Computed values

| crystal | space group | case | functional | remark | result | observed |
|---|---|---|---|---|---|---|
| cubic Fe7InN2 | Fm-3m, No. 225 | interstitial Ga (Ga_i) | r²SCAN | with one Fe atom pushed out of its site | volume that one added Ga atom takes up 13.2 Å³ | - |
| hexagonal Ni2MnTe3 | P63/mmc, No. 194 | - | r²SCAN | - | largest atomic moment 4.22 μB; magnetisation 0.00 T; size of the spin polarisation at Fermi level 0.00 %; lead of parallel spins over the best other order -44 meV per magnetic atom | - |
| triclinic Lu24Cu7VO48 | P1, No. 1 | - | r2SCAN+U | - | shear modulus 73 GPa; Young's modulus 191 GPa | - |
| rhombohedral Ni3Ga2TiO8 | R-3m, No. 166 | neutral O-site vacancy (V_O), O-rich | r²SCAN | - | formation energy 4.22 eV | - |
| rhombohedral Rb2Sn2O3 (0001) surface | R-3m, No. 166 | - | r2SCAN+rVV10 | - | surface energy 0.36 J/m2 | - |
| cubic Ti7SiN8 | Fm-3m, No. 225 | - | PBEsol | - | density 5.41 g/cm³; energy above competing phases 144 meV/atom; states at Fermi level 0.49 per eV per atom | - |
| MgAlCrS4 | Imma | - | HSE06 | - | formation energy -1.29 eV/atom | - |
| Nb2C | Pnma | - | r²SCAN | - | volume 14.1 Å³/atom | - |
| Rb4ThO4 | C2/m | - | HSE06 | - | theoretical least direct gap 2.53 eV; theoretical band gap with spin-orbit coupling 2.19 eV | - |
| monoclinic Sr4Ge2O (010) surface | P21/m, No. 11 | - | RPBE | - | adsorption energy of N by RPBE -0.09 eV | - |
| rhombohedral Fe3CoAl | R-3m, No. 166 | elements: metals | r²SCAN | - | energy of the cheapest swap of two unlike atoms -0.05 eV | - |
| alpha-P4S4 | - | - | r²SCAN | - | electronic permittivity by r2SCAN 5.25 | - |
| tetragonal Cu7AuIn8S16 | I-4, No. 82 | non-spin-polarized | r2SCANh | - | density 5.00 g/cm³ | - |
| orthorhombic TiIrO4 | Cmmm, No. 65 | interstitial P (P_i) | r²SCAN | with the framework broken | binding energy of one added P atom 1.54 eV | - |
| Ga4GeSb2Te | I-42m | - | r2SCAN+rVV10 | - | bulk modulus 55 GPa | - |
| cubic Ti2MoZn | Fm-3m, No. 225 | - | r²SCAN | - | formation energy -0.18 eV/atom | - |
| monoclinic GeSi2S6 | C2/c, No. 15 | - | r2SCAN+rVV10 | - | net magnetic moment 0.00 μB/atom | - |
| ilmenite-type MgGeO3 | - | - | HSE06 | - | static dielectric constant 10.3 | MgGeO3 (Pbca): static permittivity = 6.8 (polycrystal, microwave dielectric measurement) |
| orthorhombic HfNiSi | Pnma, No. 62 | - | r²SCAN | - | formation energy -0.92 eV/atom | - |
| monoclinic FeAsO4 | P21/c | ion: Cu, by: interstitial, directions: 1 | a learned potential (on structures that it relaxed and DFT didn't) | - | migration barrier for interstitial Cu along the easiest path, by a learned potential 0.673 eV | - |
| rhombohedral BaY7Mo8F48 | R-3, No. 148 | - | r2SCAN+U | - | shear modulus 13 GPa; Young's modulus 24 GPa | - |
| rhombohedral CdInPS | R3m, No. 160 | Co on the In site (Co_In) | the study of a defect (r2SCAN+rVV10, against HSE06's band edges) | - | defect's formation energy in mid-gap, under the growth that favours it 1.91 eV | - |
| ScAlCO | P63mc | - | r²SCAN | - | bulk modulus 185 GPa | - |
| monoclinic Zr2NiGe2 (112) surface | C2/m, No. 12 | non-spin-polarized | r²SCAN | - | work function 4.38 eV | - |